MgZn3GeO6 (space group R3m) by DFT-PBE => density 5.043 g cm⁻³, mean nearest-neighbour (NN) spacing 1.983 Å, a-axis lattice constant 3.270 Å, c 41.49 Å, average distance from the Ge site to its 7 nearest neighbors 2.080 Å
CoPdGeSi (space group #6) by DFT (LDA) => density 8.373 g cm⁻³, mean nearest-neighbour (NN) spacing 2.312 Å, a-axis lattice constant 5.364 Å, cell length b 3.277 Å, c 6.004 Å, conventional unit cell angle β 90.47 °
Sr$_{2}$TiTaO$_{6}$ (space group #123) by DFT-r2SCAN => density 6.564 g cm⁻³, mean nearest-neighbour (NN) spacing 2.134 Å, a-axis lattice constant 3.983 Å, c 7.975 Å, average distance from the Ti site to its 6 nearest neighbors 1.994 Å
molybdenum monoarsenide (space group #109) by DFT-PBEsol => density 8.925 g cm⁻³, mean nearest-neighbour (NN) spacing 2.536 Å, a-axis lattice constant 3.327 Å, c 11.49 Å, average distance from the Mo site to its 6 nearest neighbors 2.539 Å
Y$_{2}$Sc$_{2}$InN$_{5}$ (space group #160) by DFT-PBEsol => density 5.920 g cm⁻³, mean nearest-neighbour (NN) spacing 2.314 Å, a-axis lattice constant 3.314 Å, c 40.03 Å, average distance from the In site to its 6 nearest neighbors 2.339 Å
ZrTaSi$_{4}$ (space group #51) by DFT (LDA) => density 6.967 g cm⁻³, mean nearest-neighbour (NN) spacing 2.531 Å, a-axis lattice constant 3.619 Å, cell length b 3.582 Å, c 14.14 Å, average distance from the Zr site to its 10 nearest neighbors 2.758 Å
ordered PtIrGe$_{0.5}$Si$_{1.5}$ (space group #6) by DFT-PBEsol => density 13.08 g cm⁻³, mean nearest-neighbour (NN) spacing 2.415 Å, a-axis lattice constant 5.456 Å, cell length b 3.571 Å, c 6.070 Å, conventional unit cell angle β 90.14 °
CuAl (space group #221) by DFT-PBE => density 5.621 g cm⁻³, mean nearest-neighbour (NN) spacing 2.590 Å, a-axis lattice constant 2.991 Å, average distance from the Cu site to its 8 nearest neighbors 2.590 Å [measured: CuAl (η, C2/m): density = 5.31 g/cm³]
Hf2CTa (space group Imm2) by DFT-r2SCAN => density 13.78 g cm⁻³, mean nearest-neighbour (NN) spacing 2.301 Å, a-axis lattice constant 3.069 Å, cell length b 8.166 Å, c 5.289 Å, average distance from the Ta site to its 2 nearest neighbors 2.164 Å
ZnHgSSe (space group R3m) by DFT-PBEsol => density 6.553 g cm⁻³, mean nearest-neighbour (NN) spacing 2.405 Å, a-axis lattice constant 4.073 Å, c 19.95 Å, average distance from the Zn site to its 4 nearest neighbors 2.431 Å
Ni$_{3}$Al$_{4}$ (space group #12) by DFT-PBEsol => density 4.803 g cm⁻³, mean nearest-neighbour (NN) spacing 2.391 Å, a-axis lattice constant 11.32 Å, cell length b 3.840 Å, c 4.741 Å, conventional unit cell angle β 107.6 °
ordered AlP$_{0.8}$Sb$_{0.2}$ (space group #44) by DFT-PBE => density 2.815 g cm⁻³, mean nearest-neighbour (NN) spacing 2.412 Å, a-axis lattice constant 3.990 Å, cell length b 19.98 Å, c 5.631 Å, average distance from the Al site to its 4 nearest neighbors 2.447 Å
NaPdCdGa2 (space group P4/nmm) by DFT-PBEsol => density 6.147 g cm⁻³, mean nearest-neighbour (NN) spacing 2.672 Å, a-axis lattice constant 4.547 Å, c 9.963 Å, average distance from the Na site to its 17 nearest neighbors 3.403 Å
FeNbS$_{4}$ (space group #6) by rev-vdW-DF2 => density 4.442 g cm⁻³, mean nearest-neighbour (NN) spacing 2.327 Å, a-axis lattice constant 5.552 Å, cell length b 3.280 Å, c 11.37 Å, conventional unit cell angle β 90.35 °
ordered Sc$_{0.5}$In$_{0.25}$Ga$_{0.25}$N (space group #10) by DFT-PBEsol => density 6.178 g cm⁻³, mean nearest-neighbour (NN) spacing 2.209 Å, a-axis lattice constant 5.373 Å, cell length b 3.187 Å, c 5.514 Å, conventional unit cell angle β 109.8 °
Zr$_{3}$Mo$_{3}$C$_{2}$N$_{4}$ (space group #156) by DFT-r2SCAN => density 7.756 g cm⁻³, mean nearest-neighbour (NN) spacing 2.236 Å, a-axis lattice constant 3.043 Å
Ga4TeSe2S (space group P3m1), P3m1 order with 12% unlike pairs by PBE+D3(BJ) => density 4.913 g cm⁻³, mean nearest-neighbour (NN) spacing 2.473 Å, a-axis lattice constant 3.816 Å, c 31.97 Å
In (space group I41/amd) by DFT-PBE (remark: doubtful) => density 6.758 g cm⁻³ [measured: In (face-centred tetragonal, I4/mmm): density = 7.31 g/cm³ (293 K)]
SnSrNb$_{2}$O$_{6}$ (space group #123) by DFT-r2SCAN => density 6.140 g cm⁻³, mean nearest-neighbour (NN) spacing 2.182 Å, a-axis lattice constant 4.035 Å, c 8.109 Å, average distance from the Sn site to its 12 nearest neighbors 2.885 Å
ordered Sn$_{0.5}$Si$_{0.5}$O$_{2}$ (space group #44) by DFT-PBEsol => density 2.776 g cm⁻³, mean nearest-neighbour (NN) spacing 1.696 Å, a-axis lattice constant 5.725 Å, cell length b 9.063 Å, average distance from the Sn site to its 4 nearest neighbors 1.928 Å
LiCoNbO$_{4}$ (space group #95) by DFT-PBEsol => density 4.950 g cm⁻³, mean nearest-neighbour (NN) spacing 1.913 Å, a-axis lattice constant 5.966 Å, c 8.398 Å, average distance from the Co site to its 6 nearest neighbors 2.053 Å
L12 yttrium trialuminide (space group #221) by DFT-r2SCAN => density 3.694 g cm⁻³, mean nearest-neighbour (NN) spacing 3.000 Å, a-axis lattice constant 4.242 Å, average distance from the Al site to its 12 nearest neighbors 3.000 Å [measured: YAl3 (hexagonal, high-temperature): density = 3.6 g/cm³]
elpasolite Cs$_{2}$NaYBr$_{6}$ by DFT-PBEsol => density 4.024 g cm⁻³, mean nearest-neighbour (NN) spacing 3.007 Å, a-axis lattice constant 11.23 Å, average distance from the Br site to its 2 nearest neighbors 2.807 Å [measured: a = 11.3 Å; Cs2NaYBr6 (Fm-3m): density = 3.9 g/cm³ (Ce-doped)]
Ga$_{3}$N$_{2}$Sb (space group #156) by DFT-PBE => density 5.857 g cm⁻³, mean nearest-neighbour (NN) spacing 2.104 Å, a-axis lattice constant 3.205 Å, c 11.44 Å, average distance from the N site to its 4 nearest neighbors 1.975 Å